1. 9R-BaRuO₃ in R3̄m: revPBE+D3 spin moment at the Ru site 0.62 μB
2. K2NiF4-type Sr₂RuO₄: PBE spin moment at the Ru site 0.00 μB
3. RuO2 in Pa-3: PBE+D3 spin moment at the Ru site 0.00 μB
4. B2 RuGa in Pm-3m: HSE06 spin moment at the Ru site 0.22 μB
5. Ba₄Ru₃O₁₀ in Cmce: r2SCAN0 spin moment at the Ru site 1.48 μB [observed: ordered moment 1 μB (for Ru, neutron powder diffraction)]